M-type LuTaO4 [C2/c] by PBEsol -> unit cell dimension a 6.878 Å, lattice parameter b 10.78 Å, lattice constant c 5.010 Å, theoretical density 9.930 g/cm³, mean nearest-neighbour (NN) spacing 1.955 Å, lattice angle β of the conventional cell 130.9 ° [lab value: LuTaO4 (phase not stated): density 9.75 g/cm³]
monoclinic ZnAl$_3$ [C2/m, #12] by r2SCAN -> unit cell dimension a 9.321 Å, lattice parameter b 2.806 Å, lattice constant c 4.862 Å, theoretical density 3.881 g/cm³, mean nearest-neighbour (NN) spacing 2.796 Å, lattice angle β of the conventional cell 100.1 °
tetragonal TaO [P4/nmm, #129], ε_[001] = +1.2%, uniaxial by r2SCAN -> unit cell dimension a 2.842 Å, lattice constant c 5.703 Å, theoretical density 14.20 g/cm³, mean nearest-neighbour (NN) spacing 2.182 Å, minimum first-shell coordination distance d$_{min}$ of Ta 2.182 Å, distance from Ta to its farthest first-shell neighbor 2.454 Å
tetragonal Mg$_2$CdZnSe$_4$ [P$\bar{4}$m2, #115] by r2SCAN -> unit cell dimension a 4.182 Å, lattice constant c 11.88 Å, theoretical density 4.333 g/cm³, mean nearest-neighbour (NN) spacing 2.545 Å, minimum first-shell coordination distance d$_{min}$ of Cd 2.643 Å, distance from Cd to its farthest first-shell neighbor 2.643 Å
SnPb4SeTe4 [C2/m] by HSE06 -> unit cell dimension a 15.04 Å, lattice parameter b 4.535 Å, lattice constant c 11.11 Å, theoretical density 7.736 g/cm³, mean nearest-neighbour (NN) spacing 3.147 Å, lattice angle β of the conventional cell 119.5 °
LaNiO2 [P4/mmm] by r2SCAN -> unit cell dimension a 3.942 Å, lattice constant c 3.379 Å, theoretical density 7.259 g/cm³, mean nearest-neighbour (NN) spacing 2.127 Å, mean O–neighbor distance (2 nearest neighbors) 1.971 Å [lab value: a = 3.958, c = 3.363 Å (infinite-layer tetragonal, 300 K, powder XRD)]
tetragonal Nb$_8$Ag [I4/mmm, #139], biaxial ε$_∥$ = +0.5%, (001) plane by r2SCAN -> unit cell dimension a 9.819 Å, lattice constant c 3.374 Å, theoretical density 8.688 g/cm³, mean nearest-neighbour (NN) spacing 2.833 Å, minimum first-shell coordination distance d$_{min}$ of Ag 2.901 Å, distance from Ag to its farthest first-shell neighbor 3.374 Å
trigonal Cd$_4$HgZnSe$_6$ [P3m1, #156] by HSE06 -> unit cell dimension a 4.294 Å, lattice constant c 21.12 Å, theoretical density 5.855 g/cm³, mean nearest-neighbour (NN) spacing 2.613 Å
Na2InBiI6 [R3, #146] by HSE06 -> unit cell dimension a 8.126 Å, lattice constant c 22.41 Å, theoretical density 4.396 g/cm³, mean nearest-neighbour (NN) spacing 3.152 Å
Pd, ε_[111] = +1.6%, uniaxial by r2SCAN -> unit cell dimension a 3.916 Å, theoretical density 11.78 g/cm³, mean nearest-neighbour (NN) spacing 2.749 Å, minimum first-shell coordination distance d$_{min}$ of Pd 2.749 Å, distance from Pd to its farthest first-shell neighbor 2.788 Å, strain averaged over the two transverse directions -0.529 % [lab value: unstrained Pd (fcc, Fm-3m): a = 3.89 Å (298 K), density 12.03 g/cm³ (298 K)]
Pt5GaP [P4/mmm], -3% uniaxial strain along [110] by r2SCAN -> unit cell dimension a 3.867 Å, lattice constant c 6.967 Å, theoretical density 17.16 g/cm³, mean nearest-neighbour (NN) spacing 2.495 Å, minimum first-shell coordination distance d$_{min}$ of Pt 2.420 Å, distance from Pt to its farthest first-shell neighbor 2.802 Å [lab value: unstrained Pt5GaP (tetragonal 1-5-1 layered structure, P4/mmm): a = 3.9, c = 6.856 Å (300 K, synchrotron powder XRD)]
rhombohedral Ba$_2$NiZn [R3m, #160] by r2SCAN -> unit cell dimension a 4.400 Å, lattice constant c 25.60 Å, theoretical density 4.627 g/cm³, mean nearest-neighbour (NN) spacing 2.924 Å
alpha-Ge$_3$N$_4$, biaxial ε$_∥$ = +2.4%, (11$\bar{2}$0) plane by r2SCAN -> unit cell dimension a 8.329 Å, lattice constant c 6.082 Å, theoretical density 5.084 g/cm³, mean nearest-neighbour (NN) spacing 1.846 Å, minimum first-shell coordination distance d$_{min}$ of N 1.837 Å, distance from N to its farthest first-shell neighbor 1.874 Å [lab value: unstrained Ge3N4 (α, P31c): a = 8.196, c = 5.93 Å, density 5.25 g/cm³]
monoclinic BaAg$_2$TiF$_8$ [P2/m, #10], biaxial ε$_∥$ = -1.5%, (100) plane by r2SCAN -> unit cell dimension a 4.584 Å, lattice parameter b 7.494 Å, lattice constant c 5.426 Å, theoretical density 4.956 g/cm³, mean nearest-neighbour (NN) spacing 2.095 Å, perpendicular strain ε$_⊥$ along the (100) normal 1.274 %
HgSb2Se2Cl2 [C2/m], +0.8% biaxial strain in the (001) plane by r2SCAN -> unit cell dimension a 14.96 Å, lattice parameter b 4.001 Å, lattice constant c 7.282 Å, theoretical density 5.364 g/cm³, mean nearest-neighbour (NN) spacing 2.798 Å, minimum first-shell coordination distance d$_{min}$ of Se 2.640 Å
rutile SnO$_2$ by r2SCAN -> unit cell dimension a 4.766 Å, lattice constant c 3.208 Å, theoretical density 6.869 g/cm³, mean nearest-neighbour (NN) spacing 2.062 Å, minimum first-shell coordination distance d$_{min}$ of Sn 2.062 Å, distance from Sn to its farthest first-shell neighbor 2.070 Å [lab value: a = 4.737, c = 3.185 Å (tetragonal), density 6.85 g/cm³ (tetragonal, 298 K)]
monoclinic Ga$_2$STe$_2$ [Cm, #8] by r2SCAN -> unit cell dimension a 7.193 Å, lattice parameter b 12.02 Å, lattice constant c 4.136 Å, theoretical density 4.844 g/cm³, mean nearest-neighbour (NN) spacing 2.395 Å
Ta2NbSi [Ama2], -1% biaxial strain in the (010) plane by r2SCAN -> unit cell dimension a 5.092 Å, lattice parameter b 7.250 Å, lattice constant c 7.108 Å, theoretical density 12.22 g/cm³, mean nearest-neighbour (NN) spacing 2.603 Å, minimum first-shell coordination distance d$_{min}$ of Nb 2.519 Å
monoclinic Cd$_2$Ge$_2$AsP$_3$ [C2, #5] by HSE06 -> unit cell dimension a 12.37 Å, lattice parameter b 5.797 Å, lattice constant c 5.837 Å, theoretical density 4.821 g/cm³, mean nearest-neighbour (NN) spacing 2.406 Å, lattice angle β of the conventional cell 117.7 °
orthorhombic CaO$_3$ [Aea2, #41], biaxial ε$_∥$ = +0.5%, (001) plane by r2SCAN -> unit cell dimension a 5.685 Å, lattice parameter b 6.110 Å, lattice constant c 5.579 Å, theoretical density 3.019 g/cm³, mean nearest-neighbour (NN) spacing 1.678 Å, minimum first-shell coordination distance d$_{min}$ of Ca 2.373 Å
VGeAs [I4mm] by r2SCAN -> unit cell dimension a 3.274 Å, lattice constant c 8.212 Å, theoretical density 7.487 g/cm³, mean nearest-neighbour (NN) spacing 2.597 Å
cubic Na$_3$AgCl$_3$Br [Pm$\bar{3}$m, #221] by r2SCAN -> unit cell dimension a 5.668 Å, theoretical density 3.312 g/cm³, mean nearest-neighbour (NN) spacing 2.834 Å
tetragonal Au$_2$AgZn [P4/mmm, #123] by r2SCAN -> unit cell dimension a 2.983 Å, lattice constant c 7.417 Å, theoretical density 14.27 g/cm³, mean nearest-neighbour (NN) spacing 2.757 Å, mean Zn–neighbor distance (12 nearest neighbors) 2.796 Å
orthorhombic In$_3$Ga$_2$P$_4$As [Imm2, #44], biaxial ε$_∥$ = -0.5%, (001) plane by HSE06 -> unit cell dimension a 4.043 Å, lattice parameter b 4.053 Å, lattice constant c 29.15 Å, theoretical density 4.747 g/cm³, mean nearest-neighbour (NN) spacing 2.462 Å, minimum first-shell coordination distance d$_{min}$ of In 2.532 Å
triclinic Na$_2$BeGeSeS$_3$ [P1, #1] by r2SCAN (remark: doubtful: two programs disagree under PBEsol) -> unit cell dimension a 6.145 Å
cubic Ti$_3$NbN$_4$ [Pm$\bar{3}$m, #221] by PBEsol -> unit cell dimension a 4.257 Å, theoretical density 6.296 g/cm³, mean nearest-neighbour (NN) spacing 2.129 Å
rhombohedral La$_2$AsTe [R$\bar{3}$m, #166] by r2SCAN -> unit cell dimension a 4.446 Å, lattice constant c 22.39 Å, theoretical density 6.241 g/cm³, mean nearest-neighbour (NN) spacing 3.118 Å, minimum first-shell coordination distance d$_{min}$ of As 3.059 Å, distance from As to its farthest first-shell neighbor 3.059 Å
rhombohedral SnGe$_3$ [R3m, #160], biaxial ε$_∥$ = +0.5%, (0001) plane by r2SCAN -> unit cell dimension a 4.201 Å, lattice constant c 20.46 Å, theoretical density 5.360 g/cm³, mean nearest-neighbour (NN) spacing 2.515 Å, minimum first-shell coordination distance d$_{min}$ of Ge 2.457 Å, distance from Ge to its farthest first-shell neighbor 2.656 Å
rhombohedral Li$_4$AgCl$_5$ [R3m, #160] by r2SCAN -> unit cell dimension a 3.902 Å, lattice constant c 49.06 Å, theoretical density 2.409 g/cm³, mean nearest-neighbour (NN) spacing 2.375 Å, minimum first-shell coordination distance d$_{min}$ of Cl 2.354 Å, distance from Cl to its farthest first-shell neighbor 2.592 Å
AlB2-type ScB$_2$, ε_[0001] = -1.5%, uniaxial by PBEsol -> unit cell dimension a 3.135 Å, lattice constant c 3.437 Å, theoretical density 3.781 g/cm³, mean nearest-neighbour (NN) spacing 2.038 Å, minimum first-shell coordination distance d$_{min}$ of Sc 2.496 Å, distance from Sc to its farthest first-shell neighbor 2.496 Å [lab value: unstrained ScB2 (AlB2 type, P6/mmm): a = 3.148 Å (X-ray powder diffraction); unstrained ScB2 (hexagonal, P6/mmm): density 3.67 g/cm³ (theoretical density)]
tetragonal K$_2$TeO$_4$ [I4/mmm, #139] by HSE06 -> unit cell dimension a 3.949 Å, lattice constant c 13.41 Å, theoretical density 4.285 g/cm³, mean nearest-neighbour (NN) spacing 2.140 Å
monoclinic Pt$_2$Cu$_2$AsPS$_4$ [Cm, #8], 12 GPa by r2SCAN -> unit cell dimension a 15.32 Å, lattice parameter b 3.627 Å, lattice constant c 5.666 Å, theoretical density 7.928 g/cm³, mean nearest-neighbour (NN) spacing 2.197 Å, minimum first-shell coordination distance d$_{min}$ of Cu 2.164 Å